Calculated properties

TaMoO4 (I41md, no. 109)
functional: DFT-PBEsol
ΔHf: -2.35 eV per atom

ScBiS2 (C2/c, no. 15)
functional: AM05
remark: doubtful: it includes the strain energy of another functional's geometry
ΔHf: -1.29 eV per atom

HfRhPtIn (I-4m2)
functional: DFT (LDA)
remark: doubtful: it includes the strain energy of another functional's geometry
ΔHf: -0.81 eV per atom

Rb2WClBr5 (I4mm)
functional: DFT-r2SCAN
ΔHf: -1.35 eV per atom

Mg2Si (P4/nmm, no. 129)
functional: DFT-r2SCAN
ΔHf: -0.08 eV per atom
lab value: Mg2Si (Fm-3m): formation enthalpy -67 kJ/mol

Ru2InPb3 (Fmmm, no. 69)
functional: DFT-HSE06
ΔHf: 0.28 eV per atom

Nb2RhAl3 (P63/mmc, no. 194)
functional: DFT-HSE06
remark: doubtful: it includes the strain energy of another functional's geometry
ΔHf: -0.73 eV per atom

Rh4Pt5 (I4/mmm, no. 139)
functional: mBEEF
ΔHf: -0.04 eV per atom

In2Al2PSb3 (Cmm2)
functional: rSCAN
ΔHf: -0.29 eV per atom

In3Ga2As2Sb3 (I-4m2, no. 119)
functional: SevenNet-0 (machine-learned potential)
ΔHf: -0.17 eV per atom

Fe2Pd3Au (P4/mmm, no. 123)
functional: DFT-PBEsol
ΔHf: -0.06 eV per atom

Nb8Rh (I4/mmm, no. 139)
functional: DFT-PBEsol
ΔHf: -0.15 eV per atom